DFT results

Crystal  Symmetry  Case  Theory  Result  observed
strontium hexafluoroplumbate  Fm-3m  -  DFT-r2SCAN  calculated Eg (direct) 4.546 eV  -
MgTl2O2  R-3m  -  r2SCAN+D3(BJ)  calculated Eg (direct) 1.411 eV  -
potassium hexabromotellurate  I4/m  -  evGW@r2SCAN  calculated Eg (direct) 4.455 eV  -
CuPt-ordered GaAlAs2  R3m  at 1 GPa  DFT-PBEsol  calculated Eg (direct) 0.891 eV  -
In4AlSb5  I-4m2  -  Hartree-Fock  calculated Eg (direct) 5.680 eV  -
barium calcium sulfide BaCa2S3  Immm  -  DFT-HSE06  calculated Eg (direct) 3.414 eV; hole effective mass mh* harmonically averaged over directions 0.534 m_0; polycrystalline shear modulus in the Voigt-Reuss-Hill approximation 32.72 GPa; isotropic Young's modulus in the Voigt–Reuss–Hill (VRH) scheme 81.32 GPa; VRH Poisson's ratio 0.243; longitudinal sound velocity vl (polycrystalline) 5.421 km s⁻¹  -
BaMgPF  P4/nmm  -  DD-r2SCANH  calculated Eg (direct) 3.035 eV  -
SbGaO2S  P4mm  -  DFT-r2SCAN  calculated Eg (direct) 2.725 eV  -
beryllium zinc selenide Be3ZnSe4  P-43m  -  r2SCAN+D4  calculated Eg (direct) 3.150 eV  -
indium gallium aluminum oxide In2GaAlO6  P-6m2  -  PBEsol+D3(BJ)  calculated Eg (direct) 2.056 eV  -
BNbO4  F-43m  biaxially strained by +2% in the (001) plane, cell otherwise fixed  DFT-HSE06  calculated Eg (direct) 6.049 eV  -
PbBiO2F  P2_1/m  uniaxial [001] strain of -1.5%  DD-r2SCANH  calculated Eg (direct) 4.215 eV  -
sodium lithium tin iodide NaLiSn2I6  R3  -  MS0  calculated Eg (direct) 1.709 eV  -
Ge2S3Se  Pm  (100) biaxial strain, ε = +2%  B1WC  calculated Eg (direct) 1.278 eV  -
YAgSn2S4  P2/m  -  DFT-PBEsol  calculated Eg (direct) 0.658 eV  -
AlBN2  Pm  (100) biaxial strain, ε = -0.75%  DFT-HSE06  calculated Eg (direct) 4.427 eV  -
Zr2N2O  C2/m  -  DFT-HSE06  calculated Eg (direct) 3.728 eV  -
cristobalite silica  P4_12_12  -  GLLB-SC  calculated Eg (direct) 9.950 eV  SiO2 (P42/mnm): optical gap = 8.75 eV (single crystal, 290 K, optical absorption threshold)
LaPtSb  F-43m  on the lattice of LaNiSb  WC  calculated Eg (direct) 0.723 eV  -
scandium aluminum nitride Sc3AlN4  Pm-3m  under an applied pressure of 2 GPa  LC-ωPBE  calculated Eg (direct) 6.309 eV  -
In4GaP4Sb  Imm2  under an applied pressure of 1.5 GPa  N12-SX  calculated Eg (direct) 1.079 eV  -
beryllium mercury sulfide BeHg3S4  I-42m  -  evGW0@r2SCAN  calculated Eg (direct) 1.376 eV  -
Sb2SSeTe  P21/m  +1% biaxial strain in the (010) plane  HSE06+D3(BJ)  calculated Eg (direct) 0.463 eV; strain energy 1.160 meV/atom; average in-plane stress (tensile positive) 0.637 GPa  -
RbLaSeTe  R3m  on the lattice of CsLaSeTe  DFT (LDA)  calculated Eg (direct) 2.023 eV  -